DFT results

DFT (r2SCAN) predicts that rhombohedral MnPd3 [R-3m] has a volume per atom of 15 A^3/atom. Measurements on MnPd3 (I4/mmm) find a volume of 14.83 Å³/atom (diffraction).

DFT (PBEsol) predicts that beta-NaFeO2-type magnesium silicon nitride (ε_[100] = +1.2%, uniaxial) has an elastic strain energy of 1.131 meV/atom and an axial stress under uniaxial loading (tensile positive) of 2.859 GPa.

PET-OMat-S (machine-learned potential) predicts that SrAg2SiS4 [I222] (remark: without LO-TO splitting) has an ω_max(Γ) of 490 cm^-1.

BLYP predicts that orthorhombic Ca2Si3 [Immm] has a N(E) within ~0.2 eV of EF of 0.467 states/eV per atom.

DFT (PBEsol) gives GaAl3N3As [P3m1] (-2.4% biaxial strain in the (0001) plane, other dimensions held) (remark: doubtful) an elastic strain energy of 14.50 meV/atom.

optB88-vdW predicts that Ni2ZrGe2 [I4/mmm] has a volume per atom of 15 A^3/atom.

MACE-MPA-0 (machine-learned potential) predicts that tetragonal MgAg2GeS4 [I-4] has a ΔEf of -0.5 eV/atom.

r2SCAN+rVV10 predicts that CoCu5 [P2/m] has a calculated electronic band gap of 0.0 eV.

DFT (PBEsol) predicts that rhombohedral lanthanum aluminium oxide [R-3c] (ε_[0001] = +0.8%, uniaxial) has a lowest zone-center optical phonon frequency (negative if imaginary) of -29.78 cm^-1.

DFT (PBEsol) predicts that tetragonal Hf2ZrGeO8 [I-4] has a highest Gamma-point phonon wavenumber of the calculated cell of 740.2 cm^-1 and an excess enthalpy over a mechanical mixture of I-42m Zr3GeO8 and I-42m Hf3GeO8 of -0.662 meV/atom.

BLYP gives Ni6Ga4MgAl [I4/mmm] (remark: doubtful: it includes the strain energy of another functional's geometry) a ΔEf of -0.3 eV/atom.

DFT (r2SCAN) gives tetragonal VRe2 [I4/mmm] a lowest zone-center optical phonon frequency (negative if imaginary) of 151.7 cm^-1.

HSE06+D3(BJ) gives Li2ReCl6 [R-3] a lowest zone-center optical phonon frequency (negative if imaginary) of 100.2 cm^-1.

DFT (r2SCAN) gives rhombohedral Cu3C [R-3c] a N(E) within ~0.4 eV of EF of 0.479 states/eV per atom.

SevenNet-0 (machine-learned potential) gives rhombohedral Zr3CN [R32] a stiffness matrix element C44 of 63.21 GPa, a ν_VRH of 0.350, a vL (polycrystal) of 6.346 km s⁻¹, a polycrystalline transverse sound velocity of 3.045 km s⁻¹ and a Debye temperature from elastic constants of 410.6 K.

DFT (PBEsol) predicts that CaSc2ZrO6 [R3] (+2.4% shear strain between [11-20] and [0001]) (remark: without LO-TO splitting) has an ω_max(Γ) of 652 cm^-1.